DFT results

| Compound | Symmetry | System | measured | Functional | Remark | Result |
|---|---|---|---|---|---|---|
| PbZn₅Se₃Te₃ | P3m1, No. 156 | - | - | DFT (PBEsol) | - | E_form -0.43 eV/atom |
| CoNi₂Si₆ | P3̄m1, No. 164 | -0.75% (0001) biaxial strain | - | DFT (PBE) | - | length of lattice vector a 3.792 Å; lattice constant c 9.373 Å; mass per unit volume 4.907 g cm⁻³; average nearest-neighbor distance 2.307 Å; smallest first-neighbour distance of cobalt 2.287 Å; distance from Co to its farthest first-shell neighbor 2.311 Å |
| InBAsP | Pmm2 | - | - | DFT (PBE) | - | mass per unit volume 4.955 g cm⁻³; average nearest-neighbor distance 2.223 Å; length of lattice vector a 3.629 Å; b 3.736 Å; lattice constant c 5.723 Å; average B-site bond length (4 nearest neighbors) 2.138 Å |
| Sc₂AsPO₈ | I4̄m2, No. 119 | +1.5% biaxial (001) strain at constant perpendicular cell length | - | DFT (PBEsol) | - | calculated smallest direct gap 3.951 eV |
| Fe₂CoPd₂Ni₃ | Pmm2, No. 25 | - | - | DFT (PBE) | - | average volume per atom 12.4 Å^3/atom |
| BaSnCO | P3m1, No. 156 | at p = 2 GPa | - | DFT (PBEsol) | - | length of lattice vector a 3.741 Å; lattice constant c 6.507 Å; mass per unit volume 5.980 g cm⁻³; average nearest-neighbor distance 2.211 Å; smallest first-neighbour distance of barium 2.396 Å; distance from Ba to its farthest first-shell neighbor 2.396 Å |
| Ge₃Si₃C | Cm, No. 8 | uniaxial strain ∥ [001]: -1% | - | DFT (PBEsol) | - | distance from Si to its farthest first-shell neighbor 2.417 Å |
| InAlO₃ | P6₃/mmc, No. 194 | uniaxial strain ∥ [0001]: -0.5% | - | DFT (PBEsol) | - | energy relative to the unstrained structure 0.234 meV/atom; uniaxial normal stress (compression negative) -1.161 GPa |
| LiFe6Ge3Si | R3m | - | - | DFT (PBEsol) | doubtful: it includes the strain energy of another functional's geometry | E_form -0.24 eV/atom |
| CeRhCd2In3 | P-4m2 | - | - | revTPSS | doubtful: it includes the strain energy of another functional's geometry | E_form -0.32 eV/atom |
| CdTe₅ | Pmna, No. 53 | - | - | DFT (PBEsol) | - | DOS within ~0.4 eV of EF 0.512 states/eV per atom |
| KAlZr₂O₆ | Amm2, No. 38 | Amm2 starting geometry | - | MACE-MPA-0 (machine-learned potential) | - | average volume per atom 19.0 Å^3/atom |
| SnHfSiO₆ | P2, No. 3 | - | - | DFT (PBEsol) | - | average volume per atom 20.0 Å^3/atom |
| CoCl₂ | - | freestanding sheet, biaxially strained in plane by +3.6% | - | RPBE | - | ionization energy 6.54 eV |
| PbSi₂S | Cm, No. 8 | at p = 1.5 GPa | - | rev-vdW-DF2 | - | mass per unit volume 5.614 g cm⁻³; average nearest-neighbor distance 2.414 Å; smallest first-neighbour distance of silicon 2.179 Å; distance from Si to its farthest first-shell neighbor 3.253 Å; volume change -11.66 % |
| WSe₂ | - | freestanding sheet | - | DFT (PBE) | without LO-TO splitting | highest optical phonon frequency at Γ 292 cm-1 |
| LiCo₃Al₂O₈ | R3m, No. 160 | - | - | DFT (r2SCAN) | - | largest local spin magnetic moment μ_spin 0.000 μ_B |
| MgCd₂TeO₆ | Fm3̄m, No. 225 | - | - | DFT (PBE) | doubtful | DOS within ~0.2 eV of EF 0.021 states/eV per atom |
| CuCl₂ | - | freestanding sheet, biaxially strained in plane by +0.5% | - | DFT (r2SCAN) | - | net magnetic moment μ 0.00 Bohr magnetons per atom |
| WMoS₄ | P6̄m2, No. 187 | +4.5% (0001) biaxial strain | unstrained WMoS4 (alloy, P63/mmc): band gap = 1.4 eV (photoluminescence at ambient conditions) | hybrid DFT (HSE06) | - | calculated energy band gap 0.55 eV |
| GaAl₃O₆ | R3̄, No. 148 | +2% (0001) biaxial strain | GaAl3O6 (alloy, R-3c): band gap = 7.88 eV (film, XPS energy-loss onset) | HSE06@PBE | - | calculated energy band gap 6.08 eV |
| KAuTe5 | Ibam | - | - | HSE06@PBE | - | calculated smallest direct gap 0.971 eV |
| MoTiS₄ | P3̄m1, No. 164 | +1.5% (0001) biaxial strain | - | PBE+D3(BJ) | - | energy relative to the unstrained structure 5.346 meV/atom; average in-plane stress (tensile positive) 3.460 GPa |
| WMoS₂Te₂ | - | freestanding sheet, biaxially strained in plane by +4% | - | DFT (PBEsol) | - | energy relative to the unstrained structure 43.51 meV/atom; average in-plane stress (tensile positive) 4.990 N/m |
| Nd₂CuO₄ | I4/mmm, No. 139 | uniaxially strained by +4.5% along [100], zero transverse strain | Nd2CuO4 (I4/mmm): ordered moment = 1.3 μB (for Nd, roughly, at 0.4 K, by neutron scattering, on a single crystal) | DFT (PBEsol) | - | DOS within ~0.2 eV of EF 1.640 states/eV per atom; spin polarization ratio near the Fermi energy 95.11 %; largest local spin magnetic moment μ_spin 2.731 μ_B; energy relative to the unstrained structure 20.08 meV/atom; uniaxial normal stress (compression negative) 10.97 GPa |
| Ge3Si3N8 | C2 | - | - | PET-OMat-S (machine-learned potential) | - | frequency of the lowest Γ-point optical mode (negative values denote imaginary frequencies) 180.8 cm-1 |
| CuInGeSe₄ | I4̄, No. 82 | - | - | hybrid DFT (HSE06) | - | calculated smallest direct gap 1.743 eV |
| MoS₂ | - | freestanding sheet, constrained to the TaS₂ lattice | - | DFT (PBE) | - | DOS within ~0.2 eV of EF 0.404 states/eV per atom |
| ZnCd₂Hg₃S₃Te₃ | Cm, No. 8 | +1% (001) biaxial strain | - | r2SCAN+rVV10 | - | energy relative to the unstrained structure 1.613 meV/atom; average in-plane stress (tensile positive) 0.869 GPa |
| NiAl | Pnma, No. 62 | - | NiAl (Pm-3m): volume = 11.96 Å³/atom (diffraction) | DFT (PBEsol) | - | average volume per atom 11.9 Å^3/atom |
| InGa4AlP6 | P3m1 | - | - | GFN1-xTB (tight binding) | - | average volume per atom 22.8 Å^3/atom |
| scheelite-type CaMoO₄ | I4₁/a, No. 88 | -0.5% (001) biaxial strain | - | DFT (r2SCAN) | - | εzz (z normal to the (001) plane) 0.387 % |